| Formula | Symmetry | System | Method | Remark | Result | lab value |
|---|---|---|---|---|---|---|
| InAlP2 | #156 | - | PBE0@PBE | - | theoretical bandgap 2.8 eV | Al0.5In0.5P (alloy, F-43m): smallest direct gap 2.69 eV (film, 5 K) |
| wurtzite CdS | P63mc | - | PBEsol | - | electron effective mass m* 0.12 mₑ | electron mass 0.21 m_e (hexagonal) |
| Ag3Cu3Sn2 | #187 | - | AM05 | - | ΔE_f 0.0 eV per atom | - |
| β-Li3Sb | - | - | HSE06@PBE | - | theoretical bandgap 1.2 eV | band gap 1.25 eV (β) |
| Pt2CuAl | #119 | - | SevenNet-l3i5 (machine-learned potential) | without LO-TO splitting | top zone-centre optical mode 229 cm-1 | - |
| scheelite-type SrWO4 | - | - | HSE06@PBE | - | theoretical E_g^dir 6.215 eV | - |
| TiNbC | #156 | - | PET-OMAD-S (machine-learned potential) | doubtful: the cell is unstable against strain in DFT | G_H 71.25 GPa; E_Hill 186.6 GPa; elastic stiffness constant C11 344.3 GPa; elastic stiffness constant C12 84.97 GPa; elastic stiffness constant C13 83.55 GPa; elastic stiffness constant C33 282.9 GPa | - |
| CdCl2-type CdBr2 | - | - | HSE06@PBE | - | theoretical E_g^dir 3.962 eV | band gap 4.5 eV |
| HfTiC | #65 | - | r2SCAN+SOC | - | DOS within ~0.2 eV of E_F 0.528 states/eV per atom; intraband plasma frequency ω_p (isotropic average) 3.869 eV; (ρλ)_avg over directions 13.31 10⁻¹⁶ Ω m² | - |
| Na | Im-3m | +4.5% shear strain between [110] and [001] | EAM (force field) | - | elastic strain energy 1.399 meV per atom; shear stress 0.254 GPa | - |
| TiSiC2 | P3m1 | - | PBE | - | hole effective mass (harmonic mean over directions) 0.410 mₑ | - |
| ZrVC2 | R3m | - | PBEsol | - | DOS within ~0.2 eV of E_F 0.608 states/eV per atom; average v_F 2.642 10⁵ m/s; G_H 47.78 GPa; E_Hill 131.6 GPa; elastic stiffness constant C11 258.3 GPa; elastic stiffness constant C12 144.6 GPa | - |
| L21 ScPd2In | - | - | PET-OMAD-S (machine-learned potential) | - | G_H 37.77 GPa; E_Hill 103.0 GPa; elastic stiffness constant C11 147.7 GPa; elastic stiffness constant C12 114.2 GPa; elastic stiffness constant C44 64.60 GPa; Poisson's ratio (Voigt–Reuss–Hill average) 0.363 | - |
| YAuSn | #186 | on the lattice of YAuGe | PBEsol | - | ρλ figure of merit for c-axis transport 52.91 10⁻¹⁶ Ω m² | - |
| WN | P63/mmc | - | PBEsol | - | DOS within ~0.2 eV of E_F 0.657 states/eV per atom; average v_F 4.423 10⁵ m/s; G_H 117.4 GPa; E_Hill 320.4 GPa; elastic stiffness constant C11 600.7 GPa; elastic stiffness constant C12 281.1 GPa | WN (phase not stated): Young's modulus 390 GPa (single crystal) |
| W4Al2CN | #164 | - | PBEsol | - | volume 13 Å³ per atom | - |
| LiZnP | F-43m | - | PBEsol | - | G_H 54.98 GPa; E_Hill 130.8 GPa; elastic stiffness constant C11 135.3 GPa; elastic stiffness constant C12 37.80 GPa; elastic stiffness constant C44 59.57 GPa | - |
| B2 LuAu | #221 | +3% biaxial strain in the (001) plane | PBEsol | - | resistivity–mean free path product in the basal plane 11.13 10⁻¹⁶ Ω m²; ρλ figure of merit for c-axis transport 13.08 10⁻¹⁶ Ω m²; ⟨σ_∥⟩ (tension positive) 3.938 GPa | - |
| TiNbMoAl | F-43m | - | r2SCAN | - | lowest optical phonon frequency at Γ (imaginary shown as negative) 181.3 cm-1 | - |
| wurtzite CdSe | #186 | - | HSE06 | - | theoretical E_g^dir 1.310 eV | band gap 1.74 eV (hexagonal) |
| 3C-SiC | - | - | GW (G0W0 from PBE) | - | theoretical E_g^dir 5.629 eV | smallest direct gap 6.0 eV (cubic, 300 K) |
| InGa2Sb3 | I-4m2 | - | PBE | - | volume 32 Å³ per atom | - |
| LiCoSe2 | #166 | - | WC | - | volume 17 Å³ per atom | - |
| wurtzite ZnTe | - | at 4.5 GPa | HSE06@PBE | - | theoretical E_g^dir 2.499 eV | ZnTe (P63mc): band gap 2.3 eV (nanostructure, micro-photoluminescence of single nanowires at room temperature) |
| In | I4/mmm | at 2 GPa | r2SCAN+rVV10 | - | theoretical bandgap 0.0 eV | In (I4/mmm) at ambient pressure: band gap 0 eV (a metal, no gap) |
| ZnSe | - | +1% uniaxial strain along [001] | WC | - | electron effective mass m* 0.09 mₑ | unstrained ZnSe (F-43m): electron mass 0.14 m_e (298 K) |
| cubic perovskite KVF3 | - | - | PBEsol | not the ground state | mass density 3.498 g/cm^3; average nearest-neighbor distance 2.229 Å; a 4.117 Å; ⟨d⟩ from the V site to its 6 NNs 2.059 Å | a = 4.131 Å (cubic perovskite) |
| TaN | #194 | - | PBE | - | ΔE_f -1.1 eV per atom | TaN (phase not stated): formation enthalpy -58.2 kcal/mol, or -1.26 eV/atom (298 K) |
| NbMo3 | #65 | - | PBEsol | - | ρ(300 K) 5 micro-ohm cm | - |
| ZnO | - | at 6 GPa | HSE06@PBE | - | theoretical E_g^dir 2.676 eV | ZnO (wurtzite, P63mc) at ambient pressure: band gap 3.35 eV (300 K, direct) |
| CuAlTe2 | #122 | - | PBEsol | - | mass density 5.334 g/cm^3; average nearest-neighbor distance 2.574 Å; a 6.001 Å; c-axis length 11.95 Å; mean interatomic distance between aluminum and its 4 nearest neighbouring atoms 2.639 Å | density 5.5 g/cm³ (chalcopyrite), a = 5.976, c = 11.8 Å (chalcopyrite, 298 K) |
| ZnSiN2 | P3m1 | at 3 GPa | LDA | - | volume 10 Å³ per atom | - |